[HSE06+D3(BJ)] barium dioxide (BaO2) (space group Pnma, #62), neutral oxygen-site vacancy (site 1 of 2), 24-atom cell: theoretical widest gap near the Fermi level = 4.987 eV, theoretical gap between filled and empty levels = 4.987 eV
[rSCAN] Ge1 O4 Si1 (space group P-421m, #113), boron replacing germanium, 1 in 4: theoretical widest gap near the Fermi level = 4.338 eV, theoretical gap between filled and empty levels = 0.000 eV
[HSE06+D3(BJ)] Mg1 O4 Si1 Zn1 (space group Imma, #74), indium replacing silicon, 1 in 8: theoretical widest gap near the Fermi level = 4.173 eV, theoretical gap between filled and empty levels = 0.000 eV, net spin moment of the cell = 0.987 μB, largest spin moment on one atom = 0.068 μB
[DFT-HSE06] MgZnO2 (space group Cm): theoretical widest gap near the Fermi level = 3.789 eV, theoretical gap between filled and empty levels = 3.789 eV; vs experimental value: Mg0.5Zn0.5O (alloy): band gap = 4.5 eV (film)
[DFT-PBE] delafossite copper aluminum dioxide (space group R-3m, #166), germanium replacing aluminum, 1 in 7: theoretical widest gap near the Fermi level = 1.188 eV, theoretical gap between filled and empty levels = 0.000 eV
[PBE+D3(BJ)] zinc metasilicate (ZnSiO3) (space group R32, #155), neutral silicon-site vacancy, 40-atom cell: theoretical widest gap near the Fermi level = 3.610 eV, theoretical gap between filled and empty levels = 0.000 eV
[DFT (LDA)] S1 Se1 Sn1 (space group P63mc, #186), under +1.6% of biaxial strain in the (0001) plane (on the ordered crystal's own axes): theoretical widest gap near the Fermi level = 0.271 eV, theoretical gap between filled and empty levels = 0.271 eV; vs experimental value: S1 Se1 Sn1 (alloy, P-3m1): band gap = 1.59 eV (nanostructure, diffuse reflectance)
[HSEsol] Cs2 Cu1 Nb1 Se4 (space group Fddd, #70), zinc replacing copper, 25% Zn: theoretical widest gap near the Fermi level = 1.739 eV, theoretical gap between filled and empty levels = 0.471 eV, net spin moment of the cell = 1 μB, largest spin moment on one atom = 0.314 μB